Compound  Space group  System  Method  Remark  V/N [Å³/atom]  measured
Li2TeS  Cm  -  rev-vdW-DF2  -  22.9  -
SnMoGe₂  Pmc2₁, #26  -  PBEsol  -  20.1  -
cadmium(II) telluride (CdTe)  -  +0.8% [110] uniaxial strain  bond-order (force field)  -  34.2  unstrained CdTe (F-43m): volume 34.01 Å³/atom (diffraction)
Ba₄ZnAu  P4/mmm, #123  -  r2SCAN+D4+SOC  -  42.4  -
cotunnite hafnium(IV) oxide  Pnma, #62  +1.2% equibiaxial strain in (001)  r2SCAN+SOC  -  10.0  unstrained HfO2 (P21/c): volume 11.53 Å³/atom (diffraction)
Ta₂CrMn₂V  C2/m, #12  -  PET-OMat-S (machine-learned potential)  -  13.8  -
NaNbSe₂  P6₃/mmc, #194  -  WC  -  20.4  volume 20.10 Å³/atom (diffraction)
TiRhAl₅  P4/mmm, #123  -  SCAN  -  15.8  -
AgCdIrH6  F-43m  -  HSE06  -  9.3  -
Nb₂GaB  Cm, #8  -  PET-OMat-S (machine-learned potential)  -  15.4  -
Pb₄SnSe₃Te₂  R3m, #160  -  HSE06  -  31.0  -
Ta₃W₅  P4/mmm, #123  -  r2SCAN+SOC  -  16.6  -
C40 chromium disilicide  -  -  MS1  -  11.7  volume 12.02 Å³/atom (diffraction)
LaTi₂Si₄  I4/mmm, #139  -  PET-OMat-S (machine-learned potential)  -  17.1  -
LiAgGa₂S₄  I4̄, #82  -  r2SCAN  -  20.8  -
Ta7Pt  I4/mmm  -1.5% uniaxial strain along [100]  PBEsol  -  17.1  -
ordered Mg₀.₅Zn₀.₂₅Cd₀.₂₅O  I4̄, #82  -  TPSSh  -  13.0  -
MgCdInBi  Pmmm  -  optPBE-vdW  -  26.8  -
NaCl-type sodium bromide  -  -  WC  -  26.3  volume 26.65 Å³/atom (305 K, diffraction)
AgAuAlGaSe₄  I4̄, #82  -  PBEsol  -  24.1  -
ordered Sr₂Zn₀.₅Cd₀.₅  Cmmm, #65  -  HSE06  -  40.0  -
fluorite cadmium difluoride  Fm3̄m, #225  -1.5% [111] uniaxial strain  PBEsol+D3  -  12.9  unstrained CdF2 (Fm-3m): volume 13.03 Å³/atom (diffraction)
InAl₂NP₂  Imm2, #44  +1.5% equibiaxial strain in (001)  LDA  -  18.0  -
NaInGeO₄  I4̄, #82  -  r2SCAN  -  16.1  -
Tl₂H₂I₃Br  Fmm2, #42  -0.5% equibiaxial strain in (001)  PET-MAD-S 1.6 (machine-learned potential)  -  32.2  -
ordered Mg₀.₇₅Zn₀.₂₅O  P6̄m2, #187  -0.75% equibiaxial strain in (0001)  PET-OMat-S (machine-learned potential)  -  11.4  -
Heusler Co2MnGa  Fm-3m  +4.5% uniaxial strain along [111]  MS-PBEl  -  11.7  -
ordered Mg₀.₅Hg₀.₅SnSe₂  P2/m, #10  -  r2SCAN  -  24.8  -
AgMnAlTe₃  Cm, #8  -  r2SCAN  not the ground state  31.1  -
Sn4PbGeS2Te4  Cm  -  PET-OMat-S (machine-learned potential)  -  30.5  -
RuRh  Pmmn, #59  -  HSE06  -  13.3  -
TiMoN₂  P312, #149  -  PBEsol  -  9.6  -